Within DSH, ordered CoPSe0.25S0.75 [#146] (+2.4% biaxial strain in the (10-10) plane) is found to have a computed E_g of 2.1 eV.
LiO [#136] (-1.6% uniaxial strain along [100]) was studied in HSE06, where its computed E_g equals 5.5 eV. Experiment gives unstrained LiO (P63/mmc) an optical gap of 3.0 eV (powder, 295 K, UV/Vis diffuse reflectance).